DFT results

Ir6Zn3Zr2Al (space group Immm); PET-OMat-S (machine-learned potential); K_0: 201 GPa
Nb2FeZn3 (space group R-3m); DFT-PBEsol; aggregate shear-wave velocity V_S: 3.196 km s⁻¹; Debye temperature Θ_D from the average sound velocity: 439.0 K
WRu2Ni (space group P4/mmm); MACE-MPA-0 (machine-learned potential); elastic stiffness c44: 172.2 GPa; Poisson's ratio (Hill): 0.301; polycrystalline longitudinal sound velocity: 6.117 km s⁻¹; aggregate shear-wave velocity V_S: 3.261 km s⁻¹; Debye temperature Θ_D from the average sound velocity: 455.2 K
A15 trichromium silicide, -3.6% isotropic strain within the (110) plane; PET-OMat-S (machine-learned potential); average volume per atom: 11 Å^3/atom; vs expt.: unstrained Cr3Si (Pm-3n): volume = 11.81 Å³/atom (diffraction)
NbRu2Pt (space group P4/mmm), [100]–[001] shear strain: +3.38%; hybrid DFT (HSE06); lowest optical phonon frequency at Γ (imaginary shown as negative): 108.7 cm^-1
B3N2P (space group P3m1); hybrid DFT (HSE06) (remark: doubtful: it includes the strain energy of another functional's geometry); formation energy from the elements: -0.5 eV atom⁻¹
CaIr2SiGe (space group I4mm), +1% isotropic strain within the (100) plane; DFT-PBEsol; DOS near E_F (about ±0.2 eV): 0.282 states/eV per atom; energy relative to the unstrained structure: 2.736 meV per atom; average in-plane normal stress (+ tensile, − compressive): 2.501 GPa
CaHN (space group Pnma); PET-MAD-S 1.6 (machine-learned potential) (remark: without LO-TO splitting); maximum zone-center phonon frequency (no LO-TO splitting): 3379 cm^-1
Pt2CdGa (space group P4/mmm); PET-OMAD-S (machine-learned potential); elastic stiffness c44: 49.23 GPa; Poisson's ratio (Hill): 0.375; polycrystalline longitudinal sound velocity: 3.810 km s⁻¹; aggregate shear-wave velocity V_S: 1.705 km s⁻¹; Debye temperature Θ_D from the average sound velocity: 229.2 K
AlB2-type niobium diboride; optPBE-vdW; average volume per atom: 9 Å^3/atom
TiCoAgCu (space group P4mm); hybrid DFT (HSE06); DOS near E_F (about ±0.2 eV): 0.627 states/eV per atom; mean Fermi velocity ⟨v_F⟩: 2.793 10⁵ m/s
LuSc2AlO6 (space group R3); WC (remark: doubtful: it includes the strain energy of another functional's geometry); LuSc3O6–LuAl3O6 mixing energy (R3 endmembers as reference): 34.62 meV per atom
PtPd2Zn (space group Pmmm); DFT-PBEsol; K_0: 204 GPa
CsRbHgTe (space group F-43m); HSE06+BSE; lowest direct exciton binding energy: 0.409 eV; E_opt (first bright exciton): 2.321 eV; onset energy of strong light absorption (abs. coeff. 10/μm): 2.126 eV
MgLi2SnTe4 (space group I-4), at a pressure of 2 GPa; WC; lowest optical phonon frequency at Γ (imaginary shown as negative): 19.72 cm^-1
MoRu2Zn (space group Fm-3m), at 10 GPa; HISS; average volume per atom: 13 Å^3/atom
VRuPtAu (space group Pmmm); r2SCAN+D3(BJ)-ATM (remark: doubtful); formation energy from the elements: -0.1 eV atom⁻¹
V2SiMoC4 (space group P3m1), -1.5% isotropic strain within the (0001) plane; DFT (LDA); average volume per atom: 11 Å^3/atom
LaRh2Zn3 (space group P6/mmm); HISS; theoretical band-gap energy: 0.0 eV
AgNbMoAl (space group P4mm); DFT-PBEsol; direction-averaged ρλ: 11.39 10⁻¹⁶ Ω m²; basal-plane resistivity scaling figure of merit (ρ_0λ): 9.240 10⁻¹⁶ Ω m²; c-axis resistivity scaling figure of merit (ρ_0λ): 21.34 10⁻¹⁶ Ω m²; Poisson's ratio (Hill): 0.340; polycrystalline longitudinal sound velocity: 5.251 km s⁻¹; aggregate shear-wave velocity V_S: 2.584 km s⁻¹
MgCd4ZnO6 (space group Pm); SevenNet-l3i5 (machine-learned potential); K_0: 80 GPa
Sr5MgO6 (space group C2/m), +3% equibiaxial strain in (100), other strain components zero; DFT-PBEsol; lowest optical phonon frequency at Γ (imaginary shown as negative): -133.0 cm^-1; direction-averaged optical dielectric constant: 3.888; orientationally averaged refractive index in the long-wavelength limit: 1.972
löllingite (iron diarsenide), at a pressure of 8 GPa; GLLB-SC; theoretical band-gap energy: 0.6 eV; vs expt.: FeAs2 (marcasite, Pnnm) at ambient pressure: band gap = 0.2 eV (single crystal, electrical resistivity)
Hf2N2S (space group P-3m1), at a pressure of 6 GPa; DFT (r2SCAN); average volume per atom: 14 Å^3/atom
Ti3Mo2Cu (space group P4/mmm); DFT (r2SCAN); DOS near E_F (about ±0.2 eV): 1.063 states/eV per atom; unscreened plasma energy averaged over polarisation directions: 5.028 eV; free-carrier plasma energy in the ab plane: 5.520 eV; Drude plasma energy ħω_p along the c axis: 3.860 eV; direction-averaged ρλ: 7.886 10⁻¹⁶ Ω m²; basal-plane resistivity scaling figure of merit (ρ_0λ): 6.537 10⁻¹⁶ Ω m²
hafnium oxide (HfO2) (space group Pmn21); DFT-PBEsol (remark: without LO-TO splitting); maximum zone-center phonon frequency (no LO-TO splitting): 681 cm^-1; vs expt.: HfO2 (P21/c): highest zone-centre phonon = 773 cm⁻¹ (Raman scattering)
Al2GeTe (space group I-42d); B3LYP+SOC; theoretical direct gap E_g,dir: 2.100 eV
cobalt mononitride (CoN) (space group F-43m), at a pressure of 9 GPa; HISS; DOS near E_F (about ±0.2 eV): 0.590 states/eV per atom; mean Fermi velocity ⟨v_F⟩: 5.849 10⁵ m/s
TiRu (space group P4/mmm); optB88-vdW; DOS near E_F (about ±0.4 eV): 0.331 states/eV per atom
NaAg3Cl2I2 (space group C2); DD-RSH-CAM+SOC; theoretical band-gap energy: 4.1 eV
Ba3Hf2O7 (space group I4/mmm); hybrid DFT (HSE06); theoretical direct gap E_g,dir: 5.278 eV
iron monoaluminide (FeAl) (space group Imma), +1% isotropic strain within the (001) plane; DFT-PBEsol; average volume per atom: 12 Å^3/atom; vs expt.: unstrained FeAl (Pm-3m): volume = 12.32 Å³/atom (diffraction)